First-principles data

Crystal  Space group  Functional  Remark  Result  experiment
cubic TlMnCl₃  -  AM05  -  unit cell dimension a 4.960 Å  a = 5.02 Å (G0, cubic perovskite, 330 K)
GdAs  Fm-3m  BEEF-vdW  -  unit cell dimension a 5.938 Å  a = 5.864 Å
Ag₂CrO₄  Pnma  r2SCAN0  -  unit cell dimension a 10.106 Å; lattice parameter b 6.960 Å; c 5.529 Å  a = 10.065, b = 7.013, c = 5.538 Å (powder X-ray diffraction, on the paper's own axes)
Cs5P5Se12  P-4  AM05  -  unit cell dimension a 14.204 Å; c 7.652 Å  a = 13.968, c = 7.546 Å (292 K, diffraction)
fluorite-type CoSi₂  -  r2SCANh  -  unit cell dimension a 5.294 Å  a = 5.36 Å (fluorite, 298 K)
NiCO3  R-3c  PBE  -  unit cell dimension a 4.637 Å; c 14.887 Å  a = 4.598, c = 14.723 Å (calcite type, 299 K, X-ray diffraction)
Cs₂Hg₃I₈  Cm  PBE  it relaxed far from the starting structure  unit cell dimension a 7.669 Å; lattice parameter b 22.778 Å; c 8.293 Å; angle β between lattice vectors a and c 109.46 deg  -
ZB GaAs  -  revTPSS  -  unit cell dimension a 5.675 Å  a = 5.653 Å (zincblende, 300 K)